Computed values

CdBeSSe [R3m] by GGA-PBEsol => hole effective mass (harmonic mean over directions) 0.348 m_0
BaSrHgSn [F-43m] by PET-OMAD-S (machine-learned potential) => longitudinal acoustic velocity (polycrystalline average) 2.878 km s⁻¹, S-wave velocity of the polycrystalline material 1.701 km s⁻¹, Debye temperature derived from elastic moduli 174.1 K
wurtzite CdTe, [11-20], [1-100] shear strain component = +1.2% by PET-OMat-S (machine-learned potential) => strain-induced change in total energy 0.194 meV atom⁻¹, shearing stress 0.144 GPa
AlInSi2O6 [P312] by LMBJ => calculated direct gap E_g,dir 2.917 eV
NbGa [Pnma] by DFT-LDA (remark: doubtful: it includes the strain energy of another functional's geometry) => E_f -0.36 eV atom⁻¹
PbSe [Cmcm] by vdW-DF-C09 (remark: doubtful) => hole effective mass (harmonic mean over directions) 0.166 m_0 [observed: PbSe (halite, Fm-3m): hole mass = 0.34 m_e]
Ti3V2Co3 [Immm] by r²SCAN => calculated E_gap 0.00 eV
Cu6Hf2TiAs6 [P-31m] by r²SCAN => electronic density of states near the Fermi level (within about 0.4 eV) 0.273 states/eV per atom
NaAgTa2N4 [C2], C2-type ordering by GGA-PBEsol (remark: doubtful: it relaxed to a cell whose proportions differ from the given one's by over 8%) => electron effective mass m* 0.54 m_0
ZrSnSi2O8 [I-4], +3% biaxial strain parallel to (001), zero out-of-plane strain by r²SCAN => average nearest-neighbor distance ⟨d_NN⟩ 1.761 Å, shortest Si–X distance (X in the first shell) 1.673 Å, maximum distance from Si to its first-shell neighbors 1.682 Å
BiNiO3 [R-3c] by PBEsol+DMFT => maximum PM-phase persistent d-shell moment 0.617 Bohr magnetons, maximum instantaneous local moment of a d shell 1.373 Bohr magnetons, quasiparticle mass renormalisation 2.581
Sn2SeSO10 [C2], at 3 GPa by HSE => unit-cell parameter a 6.897 Å, unit cell dimension b 8.400 Å, lattice parameter c 7.063 Å, crystal density 4.538 g/cm^3, average nearest-neighbor distance ⟨d_NN⟩ 1.651 Å, shortest O–X distance (X in the first shell) 1.461 Å
PbSnTe2 [Amm2] by r2SCAN+SOC => calculated E_gap 0.00 eV
MgLa4Ag2Zn [R-3m], +1% axial strain along [0001] at fixed cross-section by r²SCAN => electronic density of states near the Fermi level (within about 0.2 eV) 1.046 states/eV per atom, strain-induced change in total energy 0.680 meV atom⁻¹, σ_uniaxial (tensile > 0) 0.766 GPa
Sr4Ir4Ga2PbGe [I4mm] by HSE => calculated E_gap 0.00 eV
Mn2Fe3Ni5 [P4/mmm] by MACE-MPA-0 (machine-learned potential) => single-crystal elastic constant C44 119.2 GPa, Hill-averaged Poisson ratio 0.260, longitudinal acoustic velocity (polycrystalline average) 5.402 km s⁻¹, S-wave velocity of the polycrystalline material 3.076 km s⁻¹, Debye temperature derived from elastic moduli 450.4 K
InGaB2As4 [P1] by r²SCAN (remark: doubtful) => electron effective mass m* 0.15 m_0
Co2NiCu3Sn2 [Pm], -1% [001] uniaxial strain by SevenNet-0 (machine-learned potential) => strain-induced change in total energy 0.445 meV atom⁻¹, σ_uniaxial (tensile > 0) -1.077 GPa
InLuGe2O7 [C2/m], fixed InScGe2O7 cell by HSE => reflectance (589 nm) 8.845 %, refractive index at 589 nm 1.847, extinction coefficient k at 589 nm 0.000, refractive index at 193 nm 2.174, extinction coefficient k at 193 nm 0.226
Bi2CuAgO4 [P-6m2], fixed Y2CuAgO4 cell by WC (remark: doubtful: the gap is so narrow that the bands may be inverted) => hole effective mass (harmonic mean over directions) 1.283 m_0
Cu4STe3 [P4mm] by rev-vdW-DF2 => electronic density of states near the Fermi level (within about 0.2 eV) 0.573 states/eV per atom
C6H2B2Cl2O4 [P-1], pressurized to 4 GPa by DD-RSH-CAM => calculated E_gap 5.40 eV
BaFe4O7 [P63/m] by r²SCAN (remark: not the ground state) => largest local magnetic moment (spin contribution) 4.107 Bohr magnetons
ZrAg5 [P4/mmm] by EAM (force field) => B_0 99 GPa
FeIr3 [P6_3/mmc] by PBEsol+DMFT (remark: not the ground state) => maximum PM-phase persistent d-shell moment 1.099 Bohr magnetons, maximum instantaneous local moment of a d shell 2.125 Bohr magnetons, quasiparticle mass renormalisation 1.568
scheelite SrWO4, +1.5% [110] uniaxial strain by optB88-vdW => calculated E_gap 4.17 eV
Ba2Cu2Cd2Te5 [P1], P1 order with 59% unlike pairs by HSE => calculated E_gap 1.47 eV
Ba3Cu6SiGe2 [C2/m], (001) in-plane biaxial strain of +2.25% by GGA-PBEsol => atomic volume 21.9 Å³/atom
Ga5Al3N5As3 [Pm] by GGA-PBEsol => electronic density of states near the Fermi level (within about 0.4 eV) 0.202 states/eV per atom
L12 Fe3Pt by r²SCAN => unit-cell parameter a 3.743 Å, crystal density 11.48 g/cm^3, average nearest-neighbor distance ⟨d_NN⟩ 2.647 Å, shortest Pt–X distance (X in the first shell) 2.647 Å, maximum distance from Pt to its first-shell neighbors 2.647 Å [observed: a = 3.727 Å]
SiSn [I-4], +1.6% biaxial strain in the (001) plane by r²SCAN => atomic volume 27.4 Å³/atom
WO3 [P-421m], +0.5% biaxial strain in the (110) plane by HSE => perpendicular strain ε_⊥ along the (110) normal -0.435 %